- In2O2Te (I4/mmm): PBEsol lowest optical phonon at the zone centre (negative if imaginary) -36.39 cm⁻¹
- orthorhombic V5Mn2B7 (Cmmm): PBE volume 9.9 Å³ per atom
- rhombohedral Sr4PdO6 (R-3c): MACE-MPA-0 (machine-learned potential) volume 15.2 Å³ per atom
- hexagonal KSrCO3F (P-6m2), [0001] axis strained uniaxially by +0.75%: PBE (remark: doubtful) hole mass (harmonic mean over directions) 1.905 m_e
- tetragonal NdFeSi (P4/nmm), (001) in-plane biaxial strain of -4.5%: PBE (remark: doubtful) strain normal to the (001) plane 6.052 %
- LuCuPI (P3m1): PET-OMat-S+D3(BJ) (machine-learned potential) elastic constant C11 62.51 GPa, elastic constant C12 61.77 GPa, elastic constant C13 33.64 GPa, elastic constant C33 69.58 GPa, elastic constant C44 -52.74 GPa
- tetragonal CsRbPb2Br6 (P4/mmm): PET-OMat-S+D3(BJ) (machine-learned potential) energy of formation -1.51 eV per atom
- Pb2ZrHfO6 (R3m), +0.8% uniaxial strain along [0001]: LDA volume 14.0 Å³ per atom
- hexagonal La2SnN2S2 (P-6m2), at p = 3 GPa: r2SCAN volume 19.9 Å³ per atom
- Au2AsPO8 (C2), +1.5% biaxial strain in the (001) plane: SevenNet-l3i5 (machine-learned potential) volume 16.2 Å³ per atom
- anatase-type zirconium dioxide: BLYP volume 14.9 Å³ per atom [observed: ZrO2 (P21/c): volume = 11.70 Å³/atom (diffraction)]
- monoclinic Sn7Si (Cm), (001) in-plane biaxial strain of -0.75%: PBEsol lattice constant a 16.64 Å, lattice constant b 4.479 Å, lattice constant c 7.837 Å, density 5.497 g/cm³, mean distance to the nearest neighbour 2.709 Å, shortest distance from Si to its first shell of neighbours 2.628 Å